Calculations on Al12As8PSb3 in Cm (+0.5% biaxial strain in the (001) plane) with PET-OMAD-S (machine-learned potential) yield a volume of 24.2 Å³ per atom.
Calculations on Mn4SeTe3 in R-3m with DFT-PBEsol yield a volume of 21.7 Å³ per atom.
Calculations on AsLuO6Pb2 in P4/mmm with CHGNet 0.3.0 (machine-learned potential) yield a volume of 13.7 Å³ per atom.
Calculations on O4SiSn in Cmmm (+1% biaxial strain in the (010) plane) with rigid-ion Morse (force field) yield a volume of 10.2 Å³ per atom.
Calculations on O7Ru2Sr3 in I4/mmm (-3.6% uniaxial strain along [001]) with DFT-PBEsol yield a volume of 12.7 Å³ per atom. Experiment gives unstrained O7Ru2Sr3 (I4/mmm) a volume of 12.96 Å³/atom (diffraction).
Calculations on dolomite CaMgC2O6 in R-3 (-2.4% biaxial strain in the (0001) plane) with PET-OMAD-S (machine-learned potential) yield a volume of 10.4 Å³ per atom. Experimentally, unstrained CaMgC2O6 (R-3) has a volume of 10.67 Å³/atom (diffraction).
With SevenNet-0 (machine-learned potential), we obtain for NdPd2Si2 in I4/mmm (+1.6% biaxial strain in the (001) plane) a volume of 18.2 Å³ per atom.
With PBE+U, we obtain for CaCdCr2O6 in Pmc21 a volume of 10.9 Å³ per atom.
Calculations on ClNV in Cmmm with PET-OMat-S (machine-learned potential) yield a volume of 13.8 Å³ per atom.
Calculations on Cd4Te3Se in P-43m with PET-OMAD-S (machine-learned potential) yield a volume of 32.7 Å³ per atom.
With SevenNet-l3i5 (machine-learned potential), we obtain for Cd3MgO6Zn2 in Cm a volume of 14.5 Å³ per atom.
With DFT (LDA), we obtain for perovskite BaO3Sn a volume of 13.7 Å³ per atom. In experiments on it, the volume is 13.87 Å³/atom (diffraction).
With rev-vdW-DF2, we obtain for AuH4Tl in Cmmm a volume of 13.3 Å³ per atom.
Calculations on AlAsGa3N2P in Cm with DFT (LDA) yield a volume of 15.3 Å³ per atom.
With DFT (LDA), we obtain for Pb2SSe in Pmn21 a volume of 26.8 Å³ per atom.
Calculations on AlAuO4Zn in R3m (at 4 GPa) with DFT-PBEsol yield a volume of 11.1 Å³ per atom.
Calculations on Cs2NaLaCl6 in P4/mmm (at 2 GPa) with DFT-PBEsol yield a volume of 30.2 Å³ per atom.
Calculations on Ge3MoSi3W2 in Cm (-1.5% uniaxial strain along [001]) with SevenNet-0 (machine-learned potential) yield a volume of 14.5 Å³ per atom.
Calculations on Br6CsRbSn in F-43m with DFT-PBE yield a volume of 38.2 Å³ per atom.
With DFT-PBEsol, we obtain for Ga3N2P in P3m1 (-3% biaxial strain in the (0001) plane) a volume of 13.4 Å³ per atom.
Calculations on Cd2HgMgTe4 in Pm with DFT (LDA) yield a volume of 33.1 Å³ per atom.
With PBE+U, we obtain for C2Eu3Pd7 in R-3m a volume of 17.6 Å³ per atom.
Calculations on HfO8V3 in C2/m with DFT-PBE yield a volume of 10.7 Å³ per atom.
With PET-MAD-S 1.6 (machine-learned potential), we obtain for HfO2PbS in P4/mmm (at 12 GPa) a volume of 16.0 Å³ per atom.
With DFT-PBE, we obtain for Pt2CoIrSi4 in Pm a volume of 14.2 Å³ per atom.
With DFT-r2SCAN, we obtain for AuCsSe in Cmcm (+1.5% biaxial strain in the (001) plane) a volume of 37.6 Å³ per atom. Measurements on unstrained AuCsSe (Cmcm) find a volume of 35.34 Å³/atom (diffraction).
With DFT-PBE, we obtain for beta-AgBiSe2 (+1.5% uniaxial strain along [0001]) a volume of 25.4 Å³ per atom. Experimentally, unstrained AgBiSe2 (R-3m) has a volume of 24.77 Å³/atom (diffraction).
Calculations on Al3As2P in Cc with DFT-PBEsol yield a volume of 22.1 Å³ per atom.
With PET-OMat-S (machine-learned potential), we obtain for tetragonal CaO4W (-3% biaxial strain in the (001) plane) a volume of 13.1 Å³ per atom. When unstrained CaO4W (I41/a) is measured, the volume is 13.04 Å³/atom (298 K, diffraction).
Calculations on Cs2S2Zn in Ibam (+4.5% biaxial strain in the (001) plane) with DFT (LDA) yield a volume of 31.6 Å³ per atom.
With rev-vdW-DF2, we obtain for Bi2GeSb2Te7 in P3m1 (-1.5% biaxial strain in the (0001) plane) a volume of 32.0 Å³ per atom.
With PET-MAD-S 1.6+D3(BJ) (machine-learned potential), we obtain for Ga4SbAs3 in P-43m a volume of 23.9 Å³ per atom.